| crystal | space group | method | average volume per atom [Å^3/atom] | lab value |
|---|---|---|---|---|
| monoclinic BiIrP | P21/c | r²SCAN | 19.9 | - |
| orthorhombic PtPdV | Imm2 | r²SCAN | 14.5 | - |
| Cs2Cu3MnF12 | R-3m | r2SCAN+U | 15.5 | - |
| monoclinic Pd2Cr3 | C2/m | r²SCAN | 14.4 | - |
| trigonal PtAgRbF6 | P312 | r²SCAN | 19.3 | - |
| tetragonal CrLi6I8 | I4/mmm | r2SCAN+U+rVV10 | 28.0 | - |
| hexagonal CoY6Sb2 | P-62m | r2SCAN+rVV10 | 26.8 | - |
| rhombohedral Ac2SF4 | R-3m | r²SCAN | 17.8 | - |
| tetragonal Ga2CuIr2CoTi2 | P-4m2 | r²SCAN | 13.8 | - |
| Rb2NaYCl6 | P21/c | r2SCAN+rVV10 | 28.9 | - |
| monoclinic Ga8Au2Rh | C2/m | r²SCAN | 17.6 | - |
| tetragonal Ga2Rh5Ca2Si | P4/mbm | r²SCAN | 15.9 | - |
| monoclinic Pt2Mg3Ca2 | C2/m | r²SCAN | 22.2 | - |
| rhombohedral Cu2Ni3 | R-3m | r²SCAN | 10.8 | - |
| orthorhombic In2CaTe4 | Cccm | r2SCAN+rVV10 | 33.9 | - |
| hexagonal InPtEr | P-62m | r²SCAN | 21.1 | volume = 20.89 Å³/atom (diffraction) |
| orthorhombic Ni10ZrMg | Pmmm | r²SCAN | 12.5 | - |
| cubic Ni7Hf | Fm-3m | r²SCAN | 11.6 | - |
| orthorhombic Ir4Rh3Ni4 | Immm | r²SCAN | 12.8 | - |
| tetragonal SnPt5Mg | P4/mmm | r²SCAN | 17.0 | - |
| monoclinic Ag5Cl2F3 | C2/m | r²SCAN | 17.2 | - |
| RbCePo2 | P63/mmc | r2SCAN+rVV10 | 42.0 | - |
| tetragonal Sn3InIr4Ca2 | P-4m2 | r²SCAN | 21.4 | - |
| rhombohedral YAg2TlBr6 | R3 | r2SCAN+rVV10 | 30.6 | - |
| tetragonal Ga8Fe4Y | I4/mmm | r²SCAN | 14.8 | - |
| Hf5Sn3 | P63/mcm | r²SCAN | 21.8 | volume = 22.19 Å³/atom (diffraction) |
| monoclinic PtLaO3 | P21/m | r²SCAN | 14.5 | - |
| TiRh5P | P4/mmm | r²SCAN | 14.0 | - |
| hexagonal TiBeLa3S7 | P63 | r²SCAN | 22.5 | - |
| monoclinic Pt5PdTe12 | C2/m | r2SCAN+rVV10 | 26.2 | - |
| tetragonal Ir9ZrHf2 | P4/mmm | r²SCAN | 15.4 | - |
| tetragonal V2FeO4 | I41/a | r2SCAN+U | 10.9 | V2FeO4 (Fd-3m): volume = 10.79 Å³/atom (diffraction) |